DFT results

crystal; symmetry; system; method; result; measured
rocksalt hafnium mononitride; Fm-3m; -; PBE; "elastic constant C44 119.5 GPa; Poisson's ratio (Hill average) 0.255; longitudinal speed of sound in a polycrystal 5.939 km/s; transverse speed of sound in a polycrystal 3.404 km/s; elastic Debye temperature 496.6 K"; C44 = 150 GPa (295 K, neutron scattering), Poisson's ratio = 0.25 (cubic), Debye temperature = 291 K (NaCl type, 298 K, diffraction, X-ray Debye-Waller factors)
Br2HfN2Zr; -; ultrathin sheet, uniaxially strained in-plane by +1.5%, normal to a shortest lattice vector; PBEsol; "hole mass (harmonic mean over directions) 1.552 m_e; energy relative to the unstrained cell 1.699 meV/atom; uniaxial stress, positive in tension 2.024 N/m"; -